- Zr2SrBaO6 (#123): DFT (PBEsol) mean atomic volume 14 Å3/atom
- In3P2Sb (Imm2): MACE-MPA-0 (machine-learned potential) mean atomic volume 29 Å3/atom
- TiHf2S3Se3 (#156): DFT-LDA mean atomic volume 21 Å3/atom
- Ru4NbTaTi2 (#123), uniaxially strained by -2% along [110]: PET-OMAD-S (machine-learned potential) mean atomic volume 15 Å3/atom
- ZnCaO2 (#156): PET-OMat-S (machine-learned potential) mean atomic volume 12 Å3/atom
- GaIn3N3Sb (#25): DFT (PBEsol) mean atomic volume 17 Å3/atom
- AlGaO3 (#8): DFT (PBEsol) mean atomic volume 10 Å3/atom
- ordered AlP0.6Sb0.4 (#160): r2SCAN meta-GGA mean atomic volume 24 Å3/atom
- AlCuTi2 (#123), (001) in-plane biaxial strain of +1%: PET-OMAD-S (machine-learned potential) mean atomic volume 15 Å3/atom
- PbZnSe2 (P-6m2), at 1.5 GPa: DFT-LDA mean atomic volume 27 Å3/atom
- dhcp palladium: EAM (force field) mean atomic volume 15 Å3/atom [measured: Pd (Fm-3m): volume = 14.75 Å³/atom (diffraction)]
- CrLiS2 (#12): MACE-MPA-0 (machine-learned potential) mean atomic volume 16 Å3/atom [measured: CrLiS2 (P-3m1): volume = 15.57 Å³/atom (diffraction)]